When zinc-blende scandium nitride is calculated with MACE-MPA-0 (machine-learned potential), the Voigt–Reuss–Hill shear modulus is 40.69 GPa, the VRH-averaged elastic modulus E is 111.4 GPa, the total energy with respect to the NaCl-type structure is 299.2 meV per atom, the Poisson's ratio ν_H in the Hill approximation is 0.369, the longitudinal sound velocity v_l (polycrystalline) is 7.680 km s⁻¹ and the isotropic aggregate V_S is 3.498 km s⁻¹.
When Co2 Ni1 Pt1 (Cmmm) (lattice fixed to that of Co₂PtPd) is calculated with DFT-LDA, the electronic density of states near the Fermi level (within about 0.2 eV) is 1.420 states/eV per atom, the average v_F is 2.621 10⁵ m/s, the near-E_F spin polarization is -74.73 % and the maximum site-projected spin moment is 1.805 μ_B.
When TaInS2 (P-6m2) is calculated with DFT (r2SCAN) (remark: doubtful: it includes the strain energy of another functional's geometry), the formation energy from the elements is -1.0 eV per atom.
When In2Ga3YN6 (P3m1) (+1.5% biaxial strain in the (0001) plane, other dimensions held) is calculated with DFT (PBEsol), the strain energy is 5.840 meV per atom and the direction-averaged in-plane stress σ_ip (positive for tension) is 4.575 GPa.
When ScIn2AlO6 (R3) (+1% uniaxial strain along [1-100]) is calculated with SevenNet-l3i5+D3(BJ) (machine-learned potential), the volume is 11 Å3/atom.
When Mg1 O2 Sn1 (P4mm) is calculated with rev-vdW-DF2, the density is 4.437 g/cm^3, the avg. NN distance r_NN is 2.062 Å, the unit-cell parameter a is 3.886 Å, the unit cell dimension c is 17.35 Å and the mean Mg-site bond distance (CN = 4) is 2.000 Å.
When Cd3Ga2SnO8 (Cm) is calculated with DFT-LDA (remark: doubtful), the harmonic average of the effective mass of holes over crystal directions is 1.773 mₑ.
We ran DFT (PBE) on Ag1 Bi1 Li2 (Cmcm) and found that its volume is 22 Å3/atom. When Ag1 Bi1 Li2 (F-43m) is measured, the volume is 19.10 Å³/atom (diffraction).
When Hg2BiCl (R3m) is calculated with DFT (PBE), the calculated energy gap is 0.0 eV.
We ran DFT (r2SCAN) on lanthanum tantalate (P4̄m2) (lattice fixed to that of YTaO₄) and found that its calculated E_g (direct) is 2.284 eV.
When Ni1 Pt1 (P6̄m2) is calculated with DFT (PBEsol) (remark: doubtful), the average v_F is 2.405 10⁵ m/s.
When Al2In2BiAs2Sb (Pmm2) (-3% uniaxial strain along [010], other dimensions held) is calculated with DFT (r2SCAN), the strain energy is 8.631 meV per atom and the σ (uniaxial, tension positive) is -3.156 GPa.
We ran MACE-MPA-0+D3(BJ) (machine-learned potential) on trigonal cesium antimony bromide (uniaxial strain ∥ [11̄00]: +2%, transverse dimensions constant) and found that its lowest optical phonon frequency at Γ (imaginary shown as negative) is 14.56 1/cm.
We ran DFT (PBEsol) on ordered Ge₁.₅Si₁.₅C (Pmm2) ((001) biaxial strain, ε = +3.6%) and found that its unit-cell parameter a is 3.540 Å, its length of lattice vector b is 3.707 Å, its unit cell dimension c is 19.75 Å, its density is 4.181 g/cm^3, its avg. NN distance r_NN is 2.132 Å and its shortest Ge–neighbor distance in the first coordination shell is 2.126 Å.
We ran DFT (r2SCAN) on B2 C1 Ta3 (Amm2) and found that its volume is 12 Å3/atom.
When ordered In₀.₅Sc₀.₅N (P3m1) is calculated with HSEsol, the calculated energy gap is 2.4 eV.
We ran DFT-LDA on WC-type vanadium nitride (P6̄m2) and found that its DOS at E_F is 0.142 states/eV per atom.
We ran DFT (r2SCAN) on Ni3 Pd1 (Fm3̄m) and found that its net magnetic moment μ is 0.6 Bohr magnetons per atom. In experiments on Ni0.75Pd0.25 (alloy, Fm-3m), the saturation moment per atom is 0.59 μB.
We ran hybrid DFT (HSE06) on 2H-Si₀.₅Ge₀.₅ and found that its calculated E_g (direct) is 1.046 eV.
We ran DFT (PBE) on zirconium carbide (P6₃mc) and found that its volume is 15 Å3/atom. Experimentally, ZrC (Fm-3m) has a volume of 12.98 Å³/atom (298 K, diffraction).
We ran HSE06@PBE on Cd1 O6 Zn5 (P3m1) ((0001) biaxial strain, ε = +0.5%) and found that its calculated energy gap is 1.7 eV.
We ran DFT (PBE) on Al1 Ni6 Ru1 (P4/mmm) (+1.6% uniaxial deformation along [110]) and found that its unit-cell parameter a is 5.086 Å, its unit cell dimension c is 3.594 Å, its density is 8.579 g/cm^3, its avg. NN distance r_NN is 2.526 Å, its shortest Ni–neighbor distance in the first coordination shell is 2.523 Å and its d_max from Ni to its first coordination shell is 2.564 Å.
We ran vdW-DF-C09 on B2 La1 O6 Sc1 (R3̄) (+1.5% uniaxial deformation along [112̄0]) and found that its strain energy is 1.266 meV per atom and its σ (uniaxial, tension positive) is 2.391 GPa.
When As1 Ga2 In2 N3 (Pm) (+0.75% uniaxial deformation along [100]) is calculated with GFN1-xTB (tight binding), the strain energy is 0.283 meV per atom and the σ (uniaxial, tension positive) is 0.734 GPa.